Within DFT (PBEsol), Pd3Bi5Te (space group I4mm) is found to have a ΔHf of -0.20 eV per atom. Within DFT (r2SCAN), a (10-10) slab of AlZr3N2 (space group P63/mmc, no. 194) is found to have a surface energy of 1.65 J m-2. Within r²SCAN+U, TlVTeO6 (space group Ima2, no. 46) is found to have a ρ_calc of 6.26 g/cc and a decomposition energy ΔEd (compound minus competing phases) of -13 meV/atom. Sr6BiS2ClF10 (space group I4mm) was studied in HSE06 with spin-orbit coupling, where its HSE06+SOC band gap equals 0.75 eV, its VB-edge spin splitting Δv from HSE06 equals 179 meV, its VBM k-linear spin-splitting strength (HSE06+SOC) equals 3.01 eV Å, its proportion of Rashba-type spin texture at the VB edge calculated with HSE06 equals 97 %, its single-axis spin fraction at the valence band edge in HSE06 equals 67 % and its overall single-axis fraction of the VBM spin texture (HSE06) equals 50 %. YAsO4 (space group P21/c) was studied in r²SCAN, Reuss's bound at 300 K, where its bulk modulus in the Reuss approximation at T = 300 K from the r2SCAN meta-GGA equals 116.6 GPa. When YAsO4 (zircon, I41/amd) is measured, the bulk modulus is 142 GPa (powder, 300 K, high-pressure XRD). Within r²SCAN, from the Fermi surface, Pr3Os (space group Pnma) is found to have an average plasma frequency of 1.94 eV. Within Boltzmann equation in PET-MAD, on a structure that the potential relaxed and DFT didn't, PtBS (space group P21/c, no. 14) (temperature: 300) is found to have an average lattice thermal conductivity at 300 K from the Boltzmann transport equation with a machine-learned potential of 27.12 W/(m K), a lattice thermal conductivity along the most conductive direction at 300 K from the Boltzmann transport equation with a machine-learned potential of 37.44 W/(m K), a LTC in the most thermally resistive direction at 300 K from the phonon Boltzmann equation with MLIP force constants of 16.03 W/(m K), a κph anisotropy ratio (max/min, 300 K, MLFF + BTE) of 2.34, a Tr(κL)/3 of the isotope-pure crystal at 300 K from the phonon Boltzmann equation with an ML interatomic potential of 27.68 W/(m K) and a mode-averaged relative phonon linewidth ⟨Γ/ω⟩ (MLFF + BTE, 300 K) of 0.88 %. mullite-type Bi2Ga4O9 was studied in DFT (r2SCAN), where its calculated electronic band gap equals 3.43 eV. When it is measured, the band gap is 2.75 eV (powder).